Computed values

## orthorhombic NaGe$_2$N$_3$(110) slab (space group Cmc2$_1$)
HSE06, as a correction to r²SCAN+rVV10 results
ionization energy (HSE06): 5.61 eV
E$_{vac}$ − E$_{CBM}$ (HSE06, most stable face): 1.54 eV

## tetragonal Cu$_7$NaP$_8$N$_{16}$(112) slab (space group I-4)
r2SCAN meta-GGA results
remark: may be polar
γ$_{surf}$: 1.56 J m-2

## tetragonal RhNi$_2$Hf (space group P4/mmm)
GGA-PBEsol results
volume: 13.3 A^3/atom

## LaCu3Fe4O12 (space group Im-3), (110) surface
r2SCAN meta-GGA results
γ$_{surf}$: 1.06 J m-2

## MgAs4 (space group P41212)
r²SCAN+rVV10 results
volume: 23.1 A^3/atom
experiment: volume = 22.91 Å³/atom (diffraction)

## tetragonal BiCa$_2$ (space group I4/mmm)
r²SCAN+rVV10 results
elongation of the equilibrium crystal shape: 1
equilibrium crystal shape (ECS) flatness: 1.1
largest {hkl} Wulff area fraction: 30 %
average surface energy of the equilibrium crystal shape: 0.688 J m-2
nanoparticle formation energy (size 5 nm): -0.757 eV/atom
ECS sphericity: 0.93

## orthorhombic AgK$_2$P (space group Cmcm)
r2SCAN meta-GGA results
volume: 28.1 A^3/atom
experiment: volume = 28.14 Å³/atom (diffraction)

## tetragonal ordered PtSe$_{0.25}$S$_{0.75}$ (space group P-4m2)
r2SCAN meta-GGA results
ion-clamped dielectric constant (r²SCAN): 13.19

## monoclinic Ti$_5$Mg$_4$GeO$_{16}$ (space group Cm)
r²SCANh results
formation energy per atom: -3.06 eV/atom

## orthorhombic NiPrSi$_2$ (space group Cmcm)
GGA-PBEsol results
calculated density: 6.23 g/cc
formation energy with respect to competing phases: -36 meV/atom
DOS at E$_F$: 0.42 per eV per atom

## Tb5GeTe5 (space group C2/m)
r2SCAN meta-GGA results
remark: 4f moments left out
net spin moment: 0.00 Bohr magnetons per atom

## orthorhombic BaSi$_2$O$_2$N$_2$ (space group Pbcn)
an estimate of Ce³⁺'s light (r²SCAN+U ΔSCF and a learned potential's force constants) results
estimated Ce³⁺ Stokes shift: 0.16 eV
estimated bandwidth of each component of the Ce³⁺ emission doublet at room temperature: 163 meV

## tetragonal ordered Mg$_{0.2}$Cd$_{0.8}$O (space group I4/m)
r2SCAN meta-GGA results
calculated density: 7.44 g/cc
formation energy with respect to competing phases: 45 meV/atom
cohesive energy E$_c$: 3.57 eV/atom

## triclinic Ti$_3$FeBaNa$_2$KSi$_4$O$_{18}$ (space group P1)
r²SCAN+U results
formation energy per atom: -2.98 eV/atom

## Na2ZnSnO4 (space group P2/m), (111) surface
r²SCAN+rVV10 results
γ$_{surf}$: 0.90 J m-2

## orthorhombic AlFeTm (space group Amm2)
r2SCAN meta-GGA results
remark: 4f moments left out
net spin moment: 0.24 Bohr magnetons per atom
experiment: AlFeTm (MgZn2 type, P63/mmc): saturation moment per atom = 0.977 μB